Simulation summary

copper silver oxide (CuAg7O4) [R-3m], -2% (10-10) biaxial strain | PBE (remark: doubtful: the gap is so narrow that the bands may be crossed or inverted) | calculated lowest direct bandgap 0.108 eV
Ru-Rh-Al compound RuRhAl2 [P2/m], ordered P4/mmm structure | SevenNet-l3i5 (machine-learned potential) | atomic volume 13 Å^3/atom
Ga2SeS, free-standing 2D crystal, ε = +2% along the shortest lattice translation, zero transverse strain | HSE06 (remark: doubtful) | electron affinity (EA) 3.7 eV
Sr2TiSnO6 [Fm-3m], +1% biaxial strain in the (001) plane | PBEsol | atomic volume 13 Å^3/atom
Ru-Ir compound Ru4Ir [P-3m1] | r2SCAN+rVV10 | DOS within ~0.2 eV of E_F 0.771 states/eV per atom
Ge2BiSb3Te8, sheet, +1.5% biaxial strain in its plane | r²SCAN | energy difference ΔE with respect to the unstrained lattice 3.275 meV/atom | average in-plane stress (tensile positive) 1.609 N/m
Si3CGe2 [I-4m2] | PET-OMAD-S (machine-learned potential) | atomic volume 17 Å^3/atom
InScN2 [P4/mmm], on the lattice of YScN2 | PBE (remark: doubtful) | DOS within ~0.2 eV of E_F 0.009 states/eV per atom
cadmium scandium sulfide (CdSc2S4) [Ama2] | MACE-MPA-0 (machine-learned potential) | isotropic aggregate V_S 2.697 km/s | Debye temperature from elastic constants 316.0 K
rock-salt HfN, uniaxially strained by -3% along [001], zero transverse strain | LDA | calculated bandgap 0.0 eV [observed: unstrained HfN (Fm-3m): band gap = 0 eV (a metal, no gap)]
zinc-blende CuBr, -1% (111) biaxial strain | PBE | min. optical phonon freq. at Γ (imag. as negative) 125.0 cm⁻¹
barium aluminum zirconium oxide (BaAl2ZrO6) [R32] | PBE | calculated bandgap 3.1 eV
MoTe2 [P21/m], -2.4% biaxial strain in the (001) plane | PBE+D3(BJ) | calculated bandgap 0.0 eV [observed: MoTe2 (1T', P21/m): optical gap = 0.06 eV (monolayer, mechanically exfoliated, approximate, FTIR absorption)]
silver copper sulfide (AgCuS) [Cmcm], +3% biaxial strain parallel to (001), zero out-of-plane strain | PBE | calculated bandgap 0.3 eV [observed: unstrained AgCuS (room-temperature orthorhombic (beta), Cmc21): band gap = 1.25 eV (powder, 300 K, diffuse reflectance)]
Pb2Zn2SeSTe2 [P3m1] | PBE | ΔE_f -0.4 eV per atom
tetragonal SrRuO3 [I4/mcm], -0.8% (001) biaxial strain | PBEsol | net magnetization 0.3 μB/atom [observed: unstrained SrRuO3 (orthorhombic perovskite, Pnma): saturation moment per atom = 0.32 μB (single crystal, magnetization)]
Co-Pt-Ni compound CoPtNi2 [R-3m] | PBEsol | cell length a 2.591 Å | unit-cell edge length c 24.54 Å | ρ 12.97 g/cm3 | average distance from each atom to its closest neighbor 2.468 Å
GeSi3O8 [P-4], +1.6% (001) biaxial strain | PBE | effective mass of electrons 1.06 mₑ
GeSb2SeTe3, sheet, +1% uniaxial strain along a shortest lattice vector | HSE06 (remark: doubtful) | electron affinity (EA) 4.7 eV
rhenium hafnium telluride (ReHfTe4) [P3m1] | rev-vdW-DF2 | net magnetization 0.2 μB/atom
magnesium zirconium oxide (Mg2ZrO4) [Imma], uniaxially strained by +3% along [010], zero transverse strain | PBEsol | effective mass of electrons 1.33 mₑ
rock-salt ScN [Fm-3m], -3% (001) biaxial strain | PBEsol | atomic volume 11 Å^3/atom [observed: unstrained ScN (Fm-3m): volume = 10.94 Å³/atom (diffraction)]
yttrium niobium oxide (YNbO4) [Cmmm], under 1.5 GPa pressure | PBE | atomic volume 13 Å^3/atom [observed: YNbO4 (C2/c) at ambient pressure: volume = 12.22 Å³/atom (diffraction)]
ScGa2AlO6 [R3] | r²SCAN | atomic volume 10 Å^3/atom
barium calcium zirconium oxide (Ba4CaZr5O15) [Cmmm] | PBE | maximum first-shell bond length around barium 3.099 Å
SiGe [P2_1/m] | CHGNet 0.3.0 (machine-learned potential) | atomic volume 22 Å^3/atom
Sn5SSe4 [R-3m], +0.5% (0001) biaxial strain | PET-OMAD-S (machine-learned potential) | atomic volume 26 Å^3/atom
orthorhombic tridymite (SiO2) [C222_1] | PBE | atomic volume 16 Å^3/atom [observed: volume = 15.08 Å³/atom (diffraction)]
ZrSi3C2Ge2 [R3m], at 10 GPa | LAK (remark: doubtful) | DOS within ~0.2 eV of E_F 0.300 states/eV per atom
Ti3Al3C5 [P63/mmc] | PBEsol | atomic volume 11 Å^3/atom
Hf-Ag compound Hf2Ag [I4/mmm], +3% (001) biaxial strain | CHGNet 0.3.0 (machine-learned potential) (remark: doubtful: it relaxed to a cell whose proportions differ from the given one's by over 8%) | atomic volume 21 Å^3/atom
Fe3Li3Se4 [Cm], -4.5% biaxial strain in the (001) plane | PBEsol | cell length a 9.447 Å | unit cell dimension b 8.998 Å | unit-cell edge length c 4.022 Å | ρ 4.902 g/cm3 | average distance from each atom to its closest neighbor 2.383 Å | distance from iron to the closest atom in its first coordination shell 2.356 Å